First-principles data

[PBEsol] RbYOTe (space group Pmm2), -0.75% biaxial strain in the (001) plane: lattice parameter a = 3.851 Å, b lattice parameter = 5.294 Å, cell parameter along the c axis = 6.369 Å, calculated density = 4.067 g/cc, mean distance to the closest neighbouring atom = 2.530 Å, shortest Y nearest-neighbour distance = 2.135 Å
[PBEsol] gold indium antimonide Au₄In₇Sb (space group #38), under an applied pressure of 4 GPa: lattice parameter a = 4.569 Å, b lattice parameter = 9.147 Å, cell parameter along the c axis = 12.88 Å, calculated density = 10.57 g/cc, mean distance to the closest neighbouring atom = 2.776 Å, shortest Sb nearest-neighbour distance = 2.803 Å
[r2SCAN] PbSi₅Ge₄C₂ (space group #8), +0.5% (001) biaxial strain: lattice parameter a = 16.50 Å, b lattice parameter = 3.752 Å, cell parameter along the c axis = 7.471 Å, calculated density = 4.872 g/cc, mean distance to the closest neighbouring atom = 2.143 Å, shortest Pb nearest-neighbour distance = 2.383 Å
[PBE+U] manganese cobalt vanadium oxide MnCoV₂O₆ (space group #146): lattice parameter a = 5.140 Å, cell parameter along the c axis = 14.07 Å
[PBE] Mn₂HgSn₂ intermetallic (space group #64): lattice parameter a = 5.815 Å, b lattice parameter = 20.10 Å, cell parameter along the c axis = 6.641 Å
[PBE] Li2IrFeO4 (space group R-3m) (remark: doubtful: the run may have ended in a false, metastable or unconverged electronic or spin state): lattice parameter a = 3.015 Å, cell parameter along the c axis = 28.64 Å, calculated density = 7.200 g/cc, mean distance to the closest neighbouring atom = 2.074 Å, shortest Fe nearest-neighbour distance = 2.024 Å, first-shell Fe bond distance (max.) = 2.024 Å
[PBEsol] aluminum tantalate (space group #36), -0.75% (001) biaxial strain: lattice parameter a = 3.591 Å, b lattice parameter = 15.81 Å, cell parameter along the c axis = 4.978 Å, calculated density = 6.388 g/cc, mean distance to the closest neighbouring atom = 1.834 Å, shortest Ta nearest-neighbour distance = 1.815 Å; vs experimental value: unstrained AlTaO4 (alumotantite, Pbcn): density = 7.47 g/cm³
[PBE] SnSe₂O₆ (space group #205): lattice parameter a = 8.364 Å, calculated density = 4.230 g/cc, mean distance to the closest neighbouring atom = 1.773 Å; vs experimental value: a = 8.172 Å (single crystal, single-crystal X-ray diffraction), density = 4.534 g/cm³ (α, cubic, single crystal, calculated from X-ray cell)